Computed values

According to DFT-HSE06, FePd2Cu (space group Fmmm) has a volume of 13.7 Å³ per atom.
According to PET-OMat-S (machine-learned potential), In7P2As3Sb2 (space group R3m, rhombohedral) (-0.75% uniaxial deformation along [1-100]) has a volume of 30.5 Å³ per atom.
According to DFT-r2SCAN, GeSi11 (space group Pmm2, orthorhombic) has a volume of 20.3 Å³ per atom.
According to TM, AlBN2 (space group P3m1, trigonal) (4 GPa) has a volume of 8.1 Å³ per atom.
At the optB86b-vdW level, Ba4H4At3I (space group I4mm, tetragonal) shows a volume of 29.3 Å³ per atom.
According to HISS, CaCu4P2 (space group R-3m, rhombohedral) (under biaxial strain of +0.5% in the (0001) plane) has a volume of 15.1 Å³ per atom.
At the SOGGA level, TaNb2Au6Ga3 (space group Cmmm, orthorhombic) shows a volume of 16.5 Å³ per atom.
According to PET-OMat-S (machine-learned potential), Pt2ZnGa2 (space group P-3m1, trigonal) has a volume of 16.8 Å³ per atom.
According to r2SCAN+D3(BJ), ZrTiSe4 (space group P2/m, monoclinic) (under biaxial strain of -3% in the (100) plane) has a volume of 22.6 Å³ per atom. Measurements on unstrained ZrTiSe4 (P2/m) find a volume of 23.13 Å³/atom (diffraction).
At the MEAM (force field) level, L12 VPd3 (+1.5% uniaxial deformation along [111]) (remark: not the ground state) shows a volume of 14.6 Å³ per atom. When unstrained VPd3 (I4/mmm) is measured, the volume is 14.34 Å³/atom (diffraction).
At the PET-OMAD-S (machine-learned potential) level, TiRhAs (space group F-43m, cubic) shows a volume of 16.5 Å³ per atom. As measured, TiRhAs (Pnma) has a volume of 14.88 Å³/atom (diffraction).
According to SevenNet-l3i5 (machine-learned potential), TiZrInGa (space group P4mm, tetragonal) (remark: doubtful: it relaxed to a cell whose proportions differ from the given one's by over 8%) has a volume of 19.1 Å³ per atom.
At the r2SCAN+D3(BJ) level, silicon monophosphide (space group R-3m, rhombohedral) shows a volume of 20.2 Å³ per atom. As measured, SiP (Cmc21) has a volume of 20.64 Å³/atom (293 K, diffraction).
According to r2SCAN+D3(BJ), Mg6TeS5 (space group Cm, monoclinic) has a volume of 25.1 Å³ per atom.
At the mBEEF level, KNaS (space group P4/nmm) shows a volume of 27.9 Å³ per atom.
At the DFT (LDA) level, Sn3P4 (space group P-43m, cubic) shows a volume of 23.5 Å³ per atom.
According to DFT-r2SCAN, SnAuAgIn (space group I-4m2) has a volume of 21.0 Å³ per atom.
According to DFT-HSE06, Rb2KIrCl6 (space group I4/m, tetragonal) has a volume of 29.7 Å³ per atom.
According to DFT-PBEsol, HfTiSi2 (space group Amm2, orthorhombic) has a volume of 15.7 Å³ per atom.
According to DFT-PBEsol, ZnAlPS (space group R3m, rhombohedral) has a volume of 19.8 Å³ per atom.
According to PET-OMat-S (machine-learned potential), SrCa4CdSe6 (space group C2/m, monoclinic) (under biaxial strain of -3.6% in the (010) plane) has a volume of 25.8 Å³ per atom.
According to SevenNet-l3i5 (machine-learned potential), ScCuIn (space group P63/mmc, hexagonal) has a volume of 18.8 Å³ per atom.
According to HSE06+D3(BJ), antimony monohydride (space group Aem2, orthorhombic) has a volume of 18.4 Å³ per atom.
At the DFT-HSE06 level, Na3VH6 (space group R-3) shows a volume of 11.8 Å³ per atom.
At the PBEsol+U level, Sr3Zn3BiAs2H3 (space group R3, rhombohedral) (2.5 GPa) shows a volume of 18.2 Å³ per atom.
At the rev-vdW-DF2 level, γ-caesium tin bromide shows a volume of 37.3 Å³ per atom.
At the r2SCAN+SOC level, PbCd4Se5 (space group I-4, tetragonal) shows a volume of 30.8 Å³ per atom.
At the PET-OMat-S (machine-learned potential) level, LiMoOsAl (space group F-43m) (-2.4% biaxial strain in the (001) plane) shows a volume of 13.7 Å³ per atom.
According to DFT-HSE06, VGaF3 (space group Pm-3m) has a volume of 14.2 Å³ per atom.
According to DFT (LDA), CaAu5 (space group F-43m) has a volume of 18.6 Å³ per atom.
At the PET-OMat-S (machine-learned potential) level, MoFeCoPb (space group F-43m, cubic) shows a volume of 15.0 Å³ per atom.
At the DFT (LDA) level, CuMgAs (space group P63mc, hexagonal) shows a volume of 18.7 Å³ per atom. As measured, CuMgAs (P4/nmm) has a volume of 16.31 Å³/atom (diffraction).